Calculated properties

monoclinic Hf5Zr3S4 (Cm, monoclinic) by DFT (PBEsol) => computed band gap 0.00 eV
tetragonal K2CdGeSe4 (I-4, tetragonal) by DFT (r2SCAN) => hole mass (harmonic mean over directions) 0.737 m_e
hexagonal TiPdGe (P63/mmc, hexagonal) by r²SCAN+D3(BJ)+SOC => volume 15.0 Å³/atom; vs experiment: TiPdGe (P-62m): volume = 15.52 Å³/atom (293 K, diffraction)
monoclinic LuAlBr6 (C2, monoclinic) by GAM => mean electron mass 0.58 m_e
monoclinic Sc2SnS4 (C2/m, monoclinic) by hybrid DFT (HSE06) => hole mass (harmonic mean over directions) 0.431 m_e
orthorhombic Ba2CoIr3As4 (C222, orthorhombic) by PET-OMat-S (machine-learned potential) => transverse speed of sound in a polycrystal 1.952 km/s, elastic Debye temperature 233.4 K
rhombohedral VMo2CrO6 (R3, rhombohedral), P = 8 GPa by DFT (PBEsol) => lowest optical phonon at the zone centre (negative if imaginary) 231.3 cm⁻¹
Nb2NiAl3 (R-3m) by PET-OMat-S (machine-learned potential) => energy of formation -0.50 eV/atom